DFT results

With Stillinger-Weber (force field), we obtain for Cd4ZnS4Se (R3m, No. 160) (biaxially strained by +2.4% in the (0001) plane) an energy relative to the unstrained cell of 11.82 meV/atom and a mean in-plane stress, positive in tension of 3.138 GPa.
Calculations on NbW (Cmmm, No. 65) (external pressure of 7.5 GPa) with SevenNet-l3i5 (machine-learned potential) yield a volume of 16.6 Å³ per atom.
Calculations on V5Ru (Cmmm, No. 65) (biaxially strained by -1.5% in the (100) plane) with HISS+SOC yield a computed band gap of 0.00 eV.
Calculations on NaCa3Zn2 (P4mm, No. 99) with PET-OMat-S (machine-learned potential) yield an energy of formation of -0.10 eV per atom.
With PET-MAD-S 1.6+D3(BJ) (machine-learned potential), we obtain for In3Ga2As2Sb3 (R3m, No. 160) an elastic constant C44 of 23.72 GPa, a Poisson's ratio (Hill average) of 0.281, a Vickers hardness (empirical estimate) of 3.958 GPa, a longitudinal speed of sound in a polycrystal of 3.907 km/s, a transverse speed of sound in a polycrystal of 2.156 km/s and an elastic Debye temperature of 231.7 K.
With HSE06, we obtain for In3AlN3Sb (Cm) (remark: doubtful) a computed band gap of 0.21 eV.
Calculations on ordered Ge0.5Si0.5C (R3m, No. 160) with PBEsol on HSE06 bands + SOC (remark: doubtful) yield an electron mobility at 300 K (mean over directions) of 880.1 cm²/(V s), an electron mobility at 300 K (in the basal plane) of 778.9 cm²/(V s), an electron mobility at 300 K (along c) of 1083 cm²/(V s), a hole mobility at 300 K (mean over directions) of 325.2 cm²/(V s), a hole mobility at 300 K (in the basal plane) of 462.0 cm²/(V s) and a hole mobility at 300 K (along c) of 51.76 cm²/(V s).
With HSE06+D3(BJ), we obtain for AlPSiS (P3m1, No. 156) a computed band gap of 1.37 eV.
With PET-OMAD-S (machine-learned potential), we obtain for Al2TeSe4 (I4/m, No. 87) a volume of 25.0 Å³ per atom.
With SCAN+rVV10, we obtain for InAl2P2N (Imm2, No. 44) a volume of 18.1 Å³ per atom.
With r2SCAN, we obtain for Y3LuB4 (Cm, No. 8) (remark: without LO-TO splitting) a top optical phonon of 937 cm⁻¹.
Calculations on KZn2InSe4 (I222, No. 23) with HSE06 yield a volume of 29.0 Å³ per atom.
With HSE12s, we obtain for K2CsOI (P4/mmm, No. 123) a computed smallest direct gap of 1.728 eV.
With PBEsol, we obtain for thortveitite-type In2Si2O7 (remark: without LO-TO splitting) a top optical phonon of 1123 cm⁻¹. Measurements on it find a highest zone-centre phonon of 1175 cm⁻¹ (infrared spectroscopy).
Calculations on K2PtSe2 (Immm, No. 71) with r2SCAN yield a lattice constant a of 3.763 Å, a lattice constant b of 7.405 Å, a lattice constant c of 9.713 Å, a density of 5.291 g/cm³, a mean distance to the nearest neighbour of 2.833 Å and a shortest distance from K to its first shell of neighbours of 3.345 Å.
With MACE-MPA-0 (machine-learned potential), we obtain for SrHfSb (I4/mmm, No. 139) an elastic constant C44 of 26.65 GPa, a Poisson's ratio (Hill average) of 0.288, a longitudinal speed of sound in a polycrystal of 3.352 km/s, a transverse speed of sound in a polycrystal of 1.829 km/s and an elastic Debye temperature of 197.5 K.
Calculations on Rb2LiZrOF5 (I4mm) with r2SCAN yield a volume of 15.3 Å³ per atom.
Calculations on BeAg2SnTe3Se (P1) with r2SCAN yield a lowest optical phonon at the zone centre (negative if imaginary) of 30.44 cm⁻¹.
With r2SCAN, we obtain for LaAu2Ag2 (I4/mmm, No. 139) a resistivity times mean free path, ρλ (along c) of 11.69 10⁻¹⁶ Ω m².
With HSE06, we obtain for LuCu4In (F-43m) a volume of 15.5 Å³ per atom.
Calculations on CuIn3P2Se2 (P-4m2, No. 115) with PBEsol yield an energy of formation of -0.30 eV per atom.
With PBEsol, we obtain for Sc2InTe2S2 (C2/m, No. 12) a volume of 25.9 Å³ per atom.
With PBEsol, we obtain for CaSn2Te3 (Immm, No. 71) (remark: doubtful) a mean electronic relative permittivity of 24.86, a mean lattice thermal conductivity at 300 K of 2.371 W/(m K), a mean lattice thermal conductivity at 300 K with a single isotope of each element of 2.401 W/(m K) and a long-wavelength refractive index (mean over directions) of 4.986.
Calculations on TiMoSi2C4 (P3m1, No. 156) (external pressure of 4 GPa) with r2SCAN yield a lattice constant a of 3.144 Å, a lattice constant c of 10.72 Å, a density of 4.488 g/cm³ and a mean distance to the nearest neighbour of 1.915 Å.